First-principles data

* KAuO$_{2}$ (potassium gold oxide) (C2/c, #15): HSE06 theoretical smallest valence-to-conduction band separation at the same k-point 3.71 eV
* intermetallic Th$_{3}$Bi$_{4}$ (I$\bar{4}$3d, #220): r2SCAN+rVV10 theoretical smallest valence-to-conduction band separation at the same k-point 0.47 eV
* K$_{2}$ReBr$_{6}$ (potassium rhenium bromide) (P2$_{1}$/c, #14): PBE theoretical smallest valence-to-conduction band separation at the same k-point 1.26 eV
* Li47N11Te7 (Cm): HSE06 theoretical smallest valence-to-conduction band separation at the same k-point 3.10 eV
* FeAg$_{3}$OF$_{4}$ (Pc, #7): r2SCAN+U theoretical smallest valence-to-conduction band separation at the same k-point 0.46 eV
* K$_{4}$CuO$_{4}$ (potassium copper oxide) (I4/m, #87): r2SCAN theoretical smallest valence-to-conduction band separation at the same k-point 0.56 eV
* SbF$_{3}$ (R$\bar{3}$, #148): HSE06 theoretical smallest valence-to-conduction band separation at the same k-point 6.52 eV
* BeNa$_{2}$NF (P6$_{3}$/mmc, #194): r2SCAN theoretical smallest valence-to-conduction band separation at the same k-point 2.23 eV
* Na$_{4}$LiF$_{5}$ (sodium lithium fluoride) (C2/m, #12): r2SCAN theoretical smallest valence-to-conduction band separation at the same k-point 7.58 eV
* CsGaS2-mC16 (C2/c): HSE06 theoretical smallest valence-to-conduction band separation at the same k-point 4.43 eV
* Ba$_{2}$ZrSnO$_{6}$ (barium zirconium tin oxide) (Fm$\bar{3}$m, #225): HSEsol theoretical smallest valence-to-conduction band separation at the same k-point 6.23 eV, bandgap calculated with spin–orbit coupling (SOC) 6.18 eV, D$_{calc}$ 6.88 g/cm3, decomposition energy ΔE$_{d}$ (compound minus competing phases) -11 meV atom⁻¹; vs experiment: BaZr0.5Sn0.5O3 (alloy, Pm-3m): band gap 4.2 eV (UV-vis diffuse reflectance at room temperature)
* Al$_{6}$Cd$_{2}$Se$_{2}$S$_{9}$ (P1, #1): HSE06 theoretical smallest valence-to-conduction band separation at the same k-point 3.64 eV
* CaThF$_{6}$ (calcium thorium fluoride) (P$\bar{6}$m2, #187): r2SCAN0 theoretical smallest valence-to-conduction band separation at the same k-point 9.12 eV, D$_{calc}$ 6.28 g/cm3, decomposition energy ΔE$_{d}$ (compound minus competing phases) 85 meV atom⁻¹
* NaH (sodium hydride) (P6$_{3}$/mmc, #194): r2SCAN theoretical smallest valence-to-conduction band separation at the same k-point 4.43 eV
* Ca2CuZn2P3 (P63/mmc): HSE06 theoretical smallest valence-to-conduction band separation at the same k-point 1.24 eV, D$_{calc}$ 4.01 g/cm3, decomposition energy ΔE$_{d}$ (compound minus competing phases) -1 meV atom⁻¹
* BiI3-type AsI$_{3}$: HSE06 theoretical smallest valence-to-conduction band separation at the same k-point 2.94 eV
* Li2ZnB2O5 (C2221): HSE06 theoretical smallest valence-to-conduction band separation at the same k-point 6.11 eV
* ZnV$_{2}$O$_{4}$ (zinc vanadium oxide) (I4$_{1}$/a, #88): r2SCAN+U theoretical smallest valence-to-conduction band separation at the same k-point 1.51 eV
* BaSb$_{2}$O$_{4}$ (C2/c, #15): HSE06 theoretical smallest valence-to-conduction band separation at the same k-point 3.34 eV
* K2PdP2 (Cmcm): HSEsol theoretical smallest valence-to-conduction band separation at the same k-point 1.93 eV, D$_{calc}$ 3.18 g/cm3, decomposition energy ΔE$_{d}$ (compound minus competing phases) -97 meV atom⁻¹; vs experiment: density 3.142 g/cm³ (K2PdAs2 type, X-ray)
* NaCoTiO$_{4}$ (sodium cobalt titanium oxide) (P2$_{1}$/m, #11): r2SCAN+U theoretical smallest valence-to-conduction band separation at the same k-point 2.58 eV
* Dy$_{2}$TeS$_{2}$ (P$\bar{3}$m1, #164): r2SCAN (remark: 4f levels left out) theoretical smallest valence-to-conduction band separation at the same k-point 2.43 eV
* B4CN4 (Fmm2): PBE theoretical smallest valence-to-conduction band separation at the same k-point 3.00 eV
* TiS2 (Ibam): HSE06 theoretical smallest valence-to-conduction band separation at the same k-point 2.10 eV